First-principles data

We ran PBEsol+D3 on a (100) slab of InGaAlAs3 (Imm2) (film thickness 6.2 Å) (remark: doubtful: it includes the strain energy of another functional's geometry) and found that its surface energy γ is 0.87 J/m^2. When v(V)^0 in V2AlC MAX phase (P63/mmc) (relative to the pure elements, supercell of 32 atoms) is calculated with r2SCAN, the formation enthalpy is 3.83 eV. When a neutral O vacancy (site 3 of 3) in TiSi3O8 (Cmmm) (24-atom cell, from the pure elements) is calculated with SevenNet-l3i5 (machine-learned potential), the formation enthalpy is 5.30 eV. We ran PBE on a neutral H interstitial in C15 HfZn2 (Fd-3m) (24-atom cell) (remark: doubtful: the average over energy may be far from the value at the Fermi level itself, and can even change the other way) and found that its average DOS within approximately ±0.4 eV of the Fermi level is 0.814 states/eV per atom. When Sc2Al3InN6 (C2/m) is calculated with PBEsol (remark: doubtful), the direction-averaged hole mass mh (harmonic mean) is 0.607 m0. We ran PBE on a (001) slab of AlPO4 (P21) (film thickness 4.5 Å) and found that its average nearest-neighbour interatomic distance is 1.585 Å, its vertical distance between the film's topmost and bottommost nuclei is 2.429 Å and its closest atom–atom distance is 1.540 Å. We ran mBJ on InGaS3 (R32) and found that its calculated largest Eg near the Fermi energy is 1.742 eV and its calculated energy gap between occupied and unoccupied states is 1.742 eV. In experiments on InGaS3 (P61), the band gap is 2.73 eV (imaging spectroscopic ellipsometry). When the (001) surface of MnGaGe (P4/nmm) (17.6 Å film) is calculated with LDA, the average DOS within approximately ±0.2 eV of the Fermi level is 0.645 states/eV per atom, the spin polarisation in the vicinity of the Fermi level is -28.89 % and the maximum site-projected spin moment is 2.124 μ_B. When GaS (R3m) is calculated with PBE+D3(BJ), the V/N is 21.7 Å³/atom. As measured, GaS (P63/mmc) has a volume of 21.57 Å³/atom (diffraction). We ran MACE-MPA-0 (machine-learned potential) on a (10-10) slab of Al5InSb6 (P31m) (film thickness 13.1 Å) and found that its surface energy γ is 0.45 J/m^2. We ran PBEsol on InAl3PAs3 (Pm) and found that its V/N is 23.4 Å³/atom. We ran PBEsol on YBiCl6 (P4/mmm) and found that its V/N is 37.2 Å³/atom. We ran PBEsol on B4Sb3As (P-43m) (remark: doubtful: it includes the strain energy of another functional's geometry) and found that its energy relative to the composition-weighted average of BAs and BSb in their F-43m forms is 42.52 meV per atom. We ran PET-OMAD-S (machine-learned potential) on V(Te)^0 (next to 3 Ge and 3 Sc) in Ge2Sc2Te5 (P-3m1) (relative to the pure elements, supercell of 36 atoms) (remark: doubtful: it includes the strain energy of another functional's geometry) and found that its formation enthalpy is 2.30 eV. When As(C) (3-fold site) in TiAl3C3 (P63/mmc) (substitution level 1/18) is calculated with PBE, the substitution energy E_sub is 0.80 eV. We ran PBE on a (10-10) slab of L11 PtCu (R-3m) (film thickness 3.9 Å) and found that its average nearest-neighbour interatomic distance is 2.569 Å, its vertical distance between the film's topmost and bottommost nuclei is 2.409 Å and its closest atom–atom distance is 2.553 Å. We ran PBE on a (10-10) slab of CrGeTe2 (P-3m1) (film thickness 3.6 Å) and found that its surface energy γ is 0.39 J/m^2. We ran MACE-MPA-0+D3(BJ) (machine-learned potential) on a (010) slab of iridarsenite (IrAs2) (film thickness 12.2 Å) and found that its surface energy γ is 1.78 J/m^2. We ran PBEsol on a (110) slab of Pb4SSe3 (P4/mmm) (film thickness 15.1 Å) and found that its average nearest-neighbour interatomic distance is 2.894 Å, its vertical distance between the film's topmost and bottommost nuclei is 12.03 Å and its closest atom–atom distance is 2.764 Å. When InAlS3 (R32) is calculated with PBEsol, the average electron effective mass is 0.14 m0. We ran r2SCAN+rVV10 on half-Heusler YNiSb and found that its direction-averaged hole mass mh (harmonic mean) is 0.232 m0. When In substituting for Mg (site 1 of 2) in MgZn2O3 (P3m1) (1 in 6) is calculated with PBE, the substitution energy E_sub is 3.46 eV. When Al4C2Si (R-3m) is calculated with PET-OMAD-S (machine-learned potential), the lowest optical phonon frequency at Γ (imaginary shown as negative) is 141.8 cm⁻¹. We ran MACE-MPA-0+D3(BJ) (machine-learned potential) on Al3GaO6 (Cm) and found that its V/N is 9.8 Å³/atom.